Simulation summary

HSE06 run on TaPt3Ni (space group C2/c), (001) surface, 6.7 Å film finished: theoretical energy band gap = 0.0 eV
PBEsol run on ilmenite-type ZnSnO3 (space group R-3), Y substituting for Sn, 1 in 8 finished: theoretical widest gap in the density of states around EF = 1.486 eV, theoretical electronic gap between occupied and empty levels = 0.000 eV [lab value: undoped ZnSnO3 (R-3): optical gap = 3.7 eV (at an unstated temperature, by optical absorption)]
PBEsol run on tetragonal BaIn₄Ge₂ (space group P4₂/mnm) finished: density of states within about 0.4 eV of the Fermi energy = 0.468 states/eV per atom
v2-sregTM run on rhombohedral AgCuNiSn (space group R-3m), neutral Sn monovacancy (V_{Sn}) (next to 6 Cu and 2 Ni), calculated in a cell of 32 atoms finished: density of states within about 0.4 eV of the Fermi energy = 0.419 states/eV per atom
HSE06 run on (010)-oriented orthorhombic BiVO₄ surface (space group Pbcn), slab thickness = 5.9 Å finished: mean NN distance = 1.791 Å, film thickness t from the outermost nuclear positions = 4.581 Å, closest atom–atom distance = 1.626 Å
HSE06 run on ZrSn₄S₁₀, Cl at the S position (Cl_{S}) (site 2 of 5) in a sheet, site fraction 1/20 (remark: doubtful: it includes the strain energy of another functional's geometry) finished: substitution energy = -0.4 eV
r²SCAN run on orthorhombic NaCu₃ZrSe₂S₂ (space group Cmm2) finished: hole effective mass mh* harmonically averaged over directions = 0.816 m0
PBEsol run on orthorhombic ordered InTe₀.₅S₀.₅ (space group Pmn2₁), neutral antisite In on the Te sublattice (In_{Te}), 32-atom supercell, referenced to the pure elements (remark: doubtful) finished: energy of formation = 1.7 eV
SCAN run on monoclinic MgAgInSe₂S (space group Cm) (remark: doubtful: it includes the strain energy of another functional's geometry) finished: formation energy = -0.8 eV atom⁻¹
r²SCAN run on (110)-oriented tetragonal Ti₅Te₄ surface (space group I4/m), slab thickness = 7.1 Å finished: vacuum work function = 3.9 eV
HSE06 run on Co, thin (0001)-oriented layer, ca. 15 Å thick finished: theoretical energy band gap = 0.0 eV
PBEsol run on (010)-oriented orthorhombic CaZn₂AlSi surface (space group Imm2), slab thickness = 12.3 Å finished: surface energy γ = 1.1 J/m2